DFT results

| Formula | Space group | Theory | Calculated band-gap energy [eV] | observed |
|---|---|---|---|---|
| hexagonal palladium sulfide (PdS) | No. 194 | DFT-r2SCAN | 0.00 | PdS (P42/m): band gap 1.6 eV |
| rhombohedral RhFe3YAs12 | No. 148 | DFT-r2SCAN | 0.21 | - |
| trigonal aluminum carbide (Al4C3) | No. 164 | GW (G0W0 from r2SCAN) | 1.53 | Al4C3 (R-3m): band gap 2.3 eV (single crystal, optical absorption) |
| Ga19P7Se13 | Cm | DD-RSH-CAM with spin-orbit coupling | 1.60 | - |
| trigonal AlHfCN | No. 156 | DFT-HSE06 | 1.63 | - |
| orthorhombic TaMg2N3 | No. 36 | DD-RSH-CAM with spin-orbit coupling | 4.92 | - |
| orthorhombic RuGd3O7 | No. 36 | DFT-HSE06 | 2.16 | - |
| tetragonal PtK2H4 | No. 123 | PBE0 | 2.97 | - |
| orthorhombic GaBa2RbSe4 | No. 62 | DFT-HSE06 | 3.39 | - |
| monoclinic calcium gallate | - | DFT-r2SCAN | 3.62 | - |
| tetragonal AlRhFeTi | No. 131 | DFT-r2SCAN | 0.00 | - |
| triclinic SnZn2Cs4GeTe8 | No. 2 | DFT-HSE06 | 1.23 | - |
| tetragonal SnIn2HgP4 | No. 121 | DFT-HSE06 | 0.86 | - |
| orthorhombic CuAc2SbTe5 | No. 62 | DFT-r2SCAN | 0.66 | - |
| TiAuAl | F-43m | DFT-HSE06 | 1.06 | - |
| trigonal Cd2AsI | No. 156 | r2SCAN+rVV10 | 0.15 | - |
| orthorhombic LiAlN4 | No. 31 | r2SCAN+rVV10 | 3.09 | - |
| monoclinic InRbP | No. 12 | G0W0 with spin-orbit coupling | 1.33 | - |
| Li2MgSnTe4 | I-4 | r2SCAN+rVV10 | 1.51 | - |
| tetragonal AlGaHgSiAs4 | No. 82 | DFT-HSE06 | 1.07 | - |
| cubic AgPtCa2 | No. 225 | r2SCAN+rVV10 | 0.00 | - |
| LiIn3GaP3TeS | C2 | DFT-HSE06 | 1.15 | - |
| orthorhombic HgGeSe3 | No. 20 | an optimally tuned hybrid with spin-orbit coupling | 1.87 | - |
| orthorhombic SnAu2CdS4 | No. 51 | DFT-HSE06 | 0.81 | - |